crystal & space group & system & method & remark & result & lab value \\
\hline
Si3CGe2 & P-4m2, #115 & - & hybrid DFT (HSE06) & doubtful: it includes the strain energy of another functional's geometry & enthalpy of formation 0.31 eV per atom & - \\
B1 PuSb & - & biaxially strained by +1.5% in the (001) plane & DFT (LDA) & - & volume per atom 29.0 A^3/atom & unstrained PuSb (Fm-3m): volume = 30.39 Å³/atom (diffraction) \\
Cu3Al2GaSe6 & C2 & - & rVV10 & - & bulk modulus B 29 GPa & - \\
Mg5Pd4Ni & P4/mmm, #123 & - & MACE-MPA-0 (machine-learned potential) & doubtful: it relaxed to a cell whose proportions differ from the given one's by over 8% & bulk modulus B 87 GPa & - \\
WPt2Ni2 & C2/m, #12 & - & AM05 & - & theoretical band gap 0.00 eV & - \\
MnFePtCo & Imm2, #44 & - & HSE12s & doubtful: it relaxed to a cell whose proportions differ from the given one's by over 8% & DOS near EF (about ±0.4 eV) 0.324 states/eV per atom; maximum atom-resolved spin moment 4.470 Bohr magnetons & - \\
FePt4Ni2Pd & Pm, #6 & using the FeCo4Ni2Pd cell parameters & MGGAC & - & net spin moment 0.75 μ_B/atom & - \\
BaAgN & C2/c, #15 & - & DFT-PBEsol & - & volume per atom 22.0 A^3/atom & - \\